Crystal  Symmetry  System  measured  Method  Remark  Result
Ag₄Au₂TaNbS₈  P-4m2  (001)-plane biaxial strain: -2%  -  PBEsol  -  strain energy E_s 4.960 meV per atom; direction-averaged in-plane stress σ_ip (positive for tension) -1.600 GPa
In₄GaAsSb₄  Imm2  -  -  LDA  -  enthalpy of formation -0.12 eV/atom
Ca2SnO4  Pbam  +3% biaxial strain in the (001) plane  unstrained Ca2SnO4 (Pbam): volume 13.02 Å³/atom (diffraction)  HSE06  -  volume 13.6 Å³/atom
4H-ZnS  P63mc  +1.2% uniaxial strain along [11-20]  unstrained ZnS (4-layer polytype, P63mc): volume 19.81 Å³/atom (diffraction)  Stillinger-Weber (force field)  -  volume 19.8 Å³/atom
NiInGe  F-43m  -  -  r2SCAN  -  electrical resistivity at 300 K 10.7 micro-ohm cm
AgZn2AlS3O  Cm  -  -  r2SCAN+D4  -  calculated band gap 1.62 eV
MnO  P4₂/mmc  -  -  SevenNet-0 (machine-learned potential)  not the ground state  minimum optical phonon frequency ω_min at the Γ point (imaginary modes negative) 92.52 cm^-1
NiAuBi₂  P-3m1  -  -  PBEsol  doubtful: differences from other cells or methods may come from unequal k-meshes, smearings or other settings  C44 34.05 GPa
RbLaO2  R-3m  on the lattice of KLaO2  -  r2SCAN+D3(BJ)  -  m_h* (harmonic average over directions) 1.119 mₑ
ZrHf₂CN₂  Imm2  -  -  HSE06  -  calculated band gap 0.00 eV
BaSrZr₂O₆  Imm2  cell parameters taken from BaSrPb₂O₆  -  HISS  -  calculated band gap 5.72 eV
Sr2CdO3  I4/mmm  at 4 GPa  -  r2SCAN  -  minimum optical phonon frequency ω_min at the Γ point (imaginary modes negative) 78.47 cm^-1; average high-frequency dielectric constant 4.225; static refractive index n(0) averaged over directions 2.055